- C16H4Cl4N4 (P-1), at 2 GPa: r2SCAN+D3(BJ)-ATM atomic volume 11.3 A^3/atom [measured: C16H4Cl4N4 (P-1) at ambient pressure: volume = 12.89 Å³/atom (296 K, diffraction)]
- Al3GaIn3P7 (R3m), (0001) plane strained biaxially by +2%: PBEsol hole effective mass (harmonic mean over directions) 0.258 m_e, E_strained − E_unstrained 8.636 meV/atom, mean in-plane stress σ_∥ (positive = tensile) 3.040 GPa
- ordered LaPd2Ga0.5Al1.5 (P-4m2), [001] axis strained uniaxially by -1.2%: HSE06 calculated bandgap energy 0.00 eV
- Zr6FeCd5 (Immm), on the lattice of Zr6FeZn5: GAM DOS within ~0.4 eV of E_F 0.638 states/eV per atom
- MnS6F2 (C2/m), ferromagnetic: BEEF-vdW maximum local spin moment 4.513 μB
- ordered MgMn2Se2Te0.5S0.5 (Cm): PET-OMat-S (machine-learned potential) Hill-averaged shear modulus G_H 13.99 GPa, VRH-averaged elastic modulus E 38.17 GPa, Poisson's ratio (Hill) 0.364, longitudinal sound speed in the polycrystalline material 4.111 km s⁻¹, transverse wave speed c_T in a polycrystalline solid 1.900 km s⁻¹, Debye temperature Θ_D from the average sound velocity 213.6 K
- ordered Ba0.5Sr0.5Sc2O4 (F-43m): OFR2 atomic volume 14.5 A^3/atom
- Al2RhNi (Imm2), cell parameters taken from NiAgAl2: r2SCAN DOS within ~0.2 eV of E_F 0.647 states/eV per atom, Fermi-surface average of v_F 3.818 10⁵ m/s